Simulation summary

LDA gives silicon disulfide (SiS2) [I4/mcm, #140] a mean atomic volume of 16.7 Å³/atom. Experimentally, SiS2 (I-42d) has a volume of 21.34 Å³/atom (diffraction).
GAM gives MgCrO4 [P21/c] a mean atomic volume of 24.4 Å³/atom. As measured, MgCrO4 (Cmcm) has a volume of 11.78 Å³/atom (diffraction).
GFN1-xTB (tight binding) predicts that graphite (carbon) [P6_3/mmc, #194] has a mean atomic volume of 8.5 Å³/atom. In the lab, it shows a volume of 8.82 Å³/atom (diffraction).
HSE06 gives cubic CsVF3 a mean atomic volume of 15.8 Å³/atom.
rVV10 predicts that alpha-molybdenum(VI) oxide [Pnma, #62] has a mean atomic volume of 12.9 Å³/atom. In the lab, it shows a volume of 12.69 Å³/atom (diffraction).
r2SCAN predicts that Zr2Nb2CN3 [Cmmm] has a mean atomic volume of 11.6 Å³/atom.
PET-OMAD-S (machine-learned potential) predicts that Sc6AlN7 [Immm] has a mean atomic volume of 10.8 Å³/atom.
HSE06 gives PdP2O6 [Pmna, #53] (uniaxial strain ∥ [100]: +3%) a mean atomic volume of 14.2 Å³/atom. In the lab, unstrained PdP2O6 (Pmna) shows a volume of 13.41 Å³/atom (diffraction).